First-principles data

| compound | space group | case | method | remark | top optical phonon [cm-1] | observed |
|---|---|---|---|---|---|---|
| SrSO3 | #11 | - | PBEsol | without LO-TO splitting | 954 | - |
| rock salt GaAs | - | - | PET-MAD-S 1.6 (machine-learned potential) | without LO-TO splitting | 114 | GaAs (F-43m): highest zone-centre phonon 269 cm⁻¹ (far-infrared ellipsometry) |
| TiNbSi4 | F222 | - | MACE-MPA-0 (machine-learned potential) | without LO-TO splitting | 383 | - |
| Hg2SeTe | R3m | - | CHGNet 0.3.0 (machine-learned potential) | without LO-TO splitting | 102 | - |
| α-LiFeO2-type LiInO2 | - | (100)-plane biaxial strain: +3.6% | PBEsol | without LO-TO splitting | 612 | - |
| InGaAlAs3 | #156 | - | r2SCAN | without LO-TO splitting | 362 | - |
| In3Ga2AlAs6 | #156 | - | PET-OMat-S (machine-learned potential) | without LO-TO splitting | 339 | - |
| CaMg2Bi2 | #164 | (0001)-plane biaxial strain: +0.5% | r2SCAN | without LO-TO splitting | 240 | - |
| CaMgGe | #216 | (111)-plane biaxial strain: -2% | PBEsol | without LO-TO splitting | 236 | - |
| Ta2O5 | #65 | - | PBE | without LO-TO splitting | 837 | - |
| AgCo | #59 | same cell size and shape as AgAl | PBE | without LO-TO splitting | 203 | - |
| NbSi4C5 | #156 | - | PET-MAD-S 1.6 (machine-learned potential) | without LO-TO splitting | 862 | - |
| BaSr2Nb3O9 | #164 | - | AM05 | without LO-TO splitting | 681 | - |
| HfSiO4 | #65 | -0.75% strain applied along the [001] axis | PBE | without LO-TO splitting | 834 | unstrained HfSiO4 (I41/amd): highest zone-centre phonon 1018 cm⁻¹ (Raman spectroscopy) |
| Ge3Si | #156 | - | PET-OMat-S (machine-learned potential) | without LO-TO splitting | 379 | - |
| Nb2BAs | #194 | - | MACE-MPA-0 (machine-learned potential) | without LO-TO splitting | 485 | - |
| SrBiO2I | #63 | +1% (010) biaxial strain, out-of-plane dimension fixed | PBEsol | without LO-TO splitting | 513 | - |
| B2 TaRu | Pm-3m | - | SCAN | without LO-TO splitting | 130 | - |
| Li2AuGa | #216 | - | PBE | without LO-TO splitting | 380 | - |
| wurtzite ZnSe | P63mc | +2.4% biaxial strain in the (10-10) plane, other dimensions held | PBE | without LO-TO splitting | 185 | unstrained ZnSe (zinc blende, F-43m): highest zone-centre phonon 205 cm⁻¹ (powder, 300 K, Raman scattering) |
| LiMg2Pt | Fm-3m | +2% biaxial strain in the (111) plane, other dimensions held | PET-OMAD-S (machine-learned potential) | without LO-TO splitting | 358 | - |
| Cs2Ge2Cl3I3 | P-4m2 | - | PET-OMAD-S (machine-learned potential) | without LO-TO splitting | 168 | - |
| WMoGeSi3 | Amm2 | - | PET-OMat-S (machine-learned potential) | without LO-TO splitting | 399 | - |
| WN | #194 | - | PET-OMAD-S (machine-learned potential) | without LO-TO splitting | 609 | - |